vdW-DF2 gives SnGeO4 in P21/c (-0.5% biaxial strain in the (001) plane) a V/N of 12.1 Å3/atom.

GGA-PBE predicts that orthorhombic ZnGeN2 in Pna21 (-1.5% uniaxial strain along [010]) has a unit cell dimension a of 5.538 Å, a cell length b of 6.398 Å, a c lattice constant of 5.262 Å, a density of 5.915 g/cm3, a mean nearest-neighbour distance of 1.913 Å and a shortest Zn–X distance (X in the first shell) of 2.036 Å. As measured, ZnGeN2 (ordered orthorhombic, wurtzite-derived, Pna21) has a = 6.44, b = 5.467, c = 5.191 Å (Pna21 setting, x-ray diffraction, on the paper's own axes).

GGA-PBE predicts that Nb3TiO8 in #65 (uniaxial ε_[010] = -4.5%, ε⊥ = 0) has a mean nearest-neighbour distance of 1.972 Å, a shortest Ti–X distance (X in the first shell) of 1.884 Å and a longest Ti bond length in the first coordination shell of 2.038 Å.

GGA-PBEsol predicts that InGaS2 in #31 has a transverse sound velocity vt of the polycrystalline aggregate of 2.295 km/s and an elastic-constant Debye temperature TD of 272.5 K.